How well do first-principles methods describe Zr2N2Se (P63/mmc)?

Lattice constant c: calculated: DFT (r2SCAN) 13.24 Å; hybrid DFT (HSE06) 13.2 Å | lab: 13.164 Å
Lattice constant a: calculated: hybrid DFT (HSE06) 3.638 Å; DFT (r2SCAN) 3.654 Å | lab: 3.64 Å